Simulation summary

| Formula | Symmetry | Case | experiment | Functional | Remark | Result |
|---|---|---|---|---|---|---|
| L11 PtCu | R-3m | +4.5% uniaxial strain along [0001] | - | DFT-PBEsol | - | average Fermi velocity 7.984 10⁵ m/s; direction-averaged Drude plasma frequency 7.209 eV; in-plane Drude plasma frequency 7.864 eV; free-carrier plasma energy in the c direction 5.677 eV; ρ × λ (directional average) 7.950 10⁻¹⁶ Ω m²; basal-plane resistivity scaling figure of merit (ρ0λ) 6.913 10⁻¹⁶ Ω m² |
| cubic ZrCoP | F-43m, No. 216 | - | - | DFT (LDA) | without LO-TO splitting | maximum zone-center phonon frequency (no LO-TO splitting) 309 1/cm |
| AlB2-type MoB2 | - | under 5 GPa | - | DFT-PBE | - | DOS near EF (about ±0.2 eV) 0.489 states/eV per atom; average Fermi velocity 6.495 10⁵ m/s |
| hexagonal BaAlSi | P-6m2, No. 187 | - | - | DFT-r2SCAN | - | θD from the mean sound velocity 351.9 K |
| zinc blende GaN | - | - | GaN (P63mc): volume = 11.52 Å³/atom (diffraction) | DFT-PBEsol | - | atomic volume 11.4 Å3/atom |
| rhombohedral GaAlN2 | R3m, No. 160 | -1.6% biaxial strain parallel to (0001) | - | DFT-PBEsol | - | incompressibility 216 GPa |
| Ti2CGe MAX phase | P63/mmc | +3% biaxial strain in the (0001) plane, other dimensions held | - | DFT-PBEsol | - | ⟨dNN⟩ 2.297 angstrom; shortest C nearest-neighbour distance 2.140 angstrom; maximum first-shell bond length around carbon 2.140 angstrom |
| tetragonal Rb2IBr | P4/mmm, No. 123 | - | - | DFT-PBE | - | Voigt–Reuss–Hill shear modulus 5.43 GPa; isotropic Young's modulus in the Voigt–Reuss–Hill (VRH) scheme 13.86 GPa; frequency of the highest optical mode at Γ in the computed cell 85.80 1/cm; mixing energy relative to RbI and RbBr in the Fm-3m structure 14.69 meV per atom; VRH Poisson's ratio 0.277; longitudinal wave velocity of the polycrystalline aggregate 2.327 km s⁻¹ |